At the PET-OMat-S (machine-learned potential) level, CdMg7S5Se3 in P3m1 shows an E_form of -1.3 eV per atom. At the HSE06+D3(BJ) level, ScAt3 in Cmcm shows an E_form of -1.4 eV per atom. At the GGA-PBEsol level, BaAgAsO4 in Cmcm shows an E_form of -1.6 eV per atom. According to BEEF-vdW, NbTa3Si2 (niobium tantalum silicide) in Fmm2, no. 42 has an E_form of -0.6 eV per atom. At the GGA-PBEsol level, CuPtO3 in R-3 shows an E_form of -0.5 eV per atom. At the AM05 level, NaKTl2Br4 (sodium potassium thallium bromide) in Cmmm, no. 65 (remark: doubtful: it includes the strain energy of another functional's geometry) shows an E_form of -1.3 eV per atom. According to vdW-DF3-opt1, PbFI in P4/nmm (remark: doubtful: it relaxed to a cell whose proportions differ from the given one's by over 8%) has an E_form of -1.8 eV per atom. According to OFR2, Ti2Si3 in P63/mmc has an E_form of -0.4 eV per atom. According to HSE, CdSc3N (cadmium scandium nitride) in Pm-3m, no. 221 has an E_form of -1.1 eV per atom. At the PET-OMAD-S (machine-learned potential) level, InGa2Al2As5 (indium gallium aluminum arsenide) in Imm2, no. 44 shows an E_form of -0.3 eV per atom. At the TM level, Al2NP in Cm shows an E_form of -0.8 eV per atom. At the RPA@r²SCAN level, gallium(III) nitride in P42/mnm, no. 136 shows an E_form of -0.6 eV per atom. Experiment gives GaN (P63mc) a formation enthalpy of -130 kJ/mol (a quantity whose measured values have been debated). At the r²SCAN+D3(BJ) level, Sr6PtAg in Amm2 shows an E_form of -0.3 eV per atom. At the LDA level, CrZnSn2O6 (chromium zinc tin oxide) in R3, no. 146 (remark: doubtful: it includes the strain energy of another functional's geometry) shows an E_form of -1.7 eV per atom. According to rev-vdW-DF2, HfZrS4 in C2/c has an E_form of -1.8 eV per atom. At the r²SCAN level, Rb2NaTa3O9 (rubidium sodium tantalum oxide) in P-3m1, no. 164 shows an E_form of -2.8 eV per atom. At the r²SCAN level, YScN2 (yttrium scandium nitride) in Pmmn, no. 59 shows an E_form of -2.1 eV per atom. According to GGA-PBEsol, Ag2CdGeSeSTe2 in Cm, no. 8 has an E_form of -0.2 eV per atom. At the r²SCAN level, Rb2Mg2PSb in P4mm, no. 99 shows an E_form of -0.7 eV per atom. According to LDA, VN2F4 in P-1 (remark: doubtful: it includes the strain energy of another functional's geometry) has an E_form of -2.1 eV per atom. At the GGA-PBEsol level, Sr2MgI6 (strontium magnesium iodide) in C2/m, no. 12 (remark: doubtful: it includes the strain energy of another functional's geometry) shows an E_form of -1.7 eV per atom. At the r²SCAN level, BaYB2O6 in R-3 shows an E_form of -2.9 eV per atom. According to LDA, CaCd5As4 in P-3m1 has an E_form of -0.3 eV per atom. According to PET-OMat-S (machine-learned potential), In2AlN2Sb in P3m1, no. 156 has an E_form of -0.1 eV per atom. According to RPA@r²SCAN, NaCaScF6 (sodium calcium scandium fluoride) in P3, no. 143 (remark: doubtful: it includes the strain energy of another functional's geometry) has an E_form of -3.9 eV per atom. At the AM05 level, the Ni-Au-Ag compound Ni5AuAg2 in Fmm2, no. 42 (remark: doubtful: it includes the strain energy of another functional's geometry) shows an E_form of 0.2 eV per atom. According to SevenNet-l3i5 (machine-learned potential), HfSe (hafnium selenide) in P63/mmc, no. 194 has an E_form of -1.1 eV per atom. At the RPA@r²SCAN level, Sc3ZnN (scandium zinc nitride) in Pm-3m, no. 221 shows an E_form of -1.0 eV per atom. According to r²SCAN, Tl3BiSe4 (thallium bismuth selenide) in I4/mmm, no. 139 has an E_form of -0.4 eV per atom. According to SOGGA, BeHg3S4 (beryllium mercury sulfide) in P-43m, no. 215 has an E_form of -0.3 eV per atom. At the HSE level, TaNi4Al5 in P4/mmm (remark: doubtful: it includes the strain energy of another functional's geometry) shows an E_form of -0.6 eV per atom. According to GGA-PBEsol, the Al-Y-Sc compound AlY2Sc in P4/mmm, no. 123 has an E_form of -0.2 eV per atom.